Sn4Se7S (R3m) | PET-MAD-S 1.6 (machine-learned potential) | formation energy from the elements: -0.4 eV atom⁻¹
ordered ZnGe0.5Si0.5N2 (Pc) | PBE (remark: doubtful) | formation energy from the elements: -0.4 eV atom⁻¹
Zr2ScC3 (I4/mmm) | PET-OMAD-S (machine-learned potential) | formation energy from the elements: -0.7 eV atom⁻¹
Hf3C2N (I4/mmm) | r2SCAN (remark: doubtful: it includes the strain energy of another functional's geometry) | formation energy from the elements: -1.5 eV atom⁻¹
Pb2HfSnO6 (Amm2) | MACE-MPA-0 (machine-learned potential) | formation energy from the elements: -2.1 eV atom⁻¹
CuSiO3 (Pmma) | SevenNet-l3i5 (machine-learned potential) (remark: not the ground state; doubtful: it includes the strain energy of another functional's geometry) | formation energy from the elements: -1.8 eV atom⁻¹
ZrYCl2 (R3m), isolated sheet, 1 layer | r²SCAN+D3(BJ) | formation energy from the elements: -1.6 eV atom⁻¹
MgGe5O6 (Pmm2) | rev-vdW-DF2 (remark: doubtful: it includes the strain energy of another functional's geometry) | formation energy from the elements: -1.4 eV atom⁻¹
GeSi3C3Sn (R3m) | PBE (remark: doubtful: it includes the strain energy of another functional's geometry) | formation energy from the elements: 0.4 eV atom⁻¹
Si5C7 (P1) | PET-MAD-S 1.6 (machine-learned potential) | formation energy from the elements: 0.8 eV atom⁻¹
AlRu2Nb (P4/mmm) | AM05 (remark: doubtful: it includes the strain energy of another functional's geometry) | formation energy from the elements: -0.5 eV atom⁻¹
Hf4ZrTiN6 (C2/m) | PBE (remark: doubtful: it includes the strain energy of another functional's geometry) | formation energy from the elements: -1.7 eV atom⁻¹
Ba4H3FCl4 (I-42m) | PBE | formation energy from the elements: -2.0 eV atom⁻¹
Hf4Ni7Ge6 (Im-3m) | PBEsol (remark: doubtful: it includes the strain energy of another functional's geometry) | formation energy from the elements: -0.6 eV atom⁻¹
NbTaCN (P3m1) | r2SCAN | formation energy from the elements: -1.0 eV atom⁻¹
TlGa3Al4 (R-3m) | PBEsol | formation energy from the elements: 0.1 eV atom⁻¹
WNbS2Se2 (Pm) | LDA (remark: doubtful: it includes the strain energy of another functional's geometry) | formation energy from the elements: -1.0 eV atom⁻¹
pyrite-type PtP2 (Pa-3) | PET-OMAD-S (machine-learned potential) | formation energy from the elements: -0.8 eV atom⁻¹
AlScGa4As6 (Cm) | PBE | formation energy from the elements: -0.4 eV atom⁻¹
ordered Sc0.6In0.4N (R-3m) | PBE (remark: doubtful: it includes the strain energy of another functional's geometry) | formation energy from the elements: -1.0 eV atom⁻¹
GaSb | r²SCAN+D3(BJ) (remark: doubtful: it includes the strain energy of another functional's geometry) | formation energy from the elements: -0.2 eV atom⁻¹ [experimental value: formation enthalpy -41.9 kJ/mol]
ordered Hf0.5Zr0.5N (C2/m) | SevenNet-l3i5 (machine-learned potential) | formation energy from the elements: -1.7 eV atom⁻¹
CuSr2O4 (I4/mmm) | PBE | formation energy from the elements: -1.9 eV atom⁻¹
Co4NiPt2Cu5 (Pmm2) | PET-OMat-S (machine-learned potential) | formation energy from the elements: 0.0 eV atom⁻¹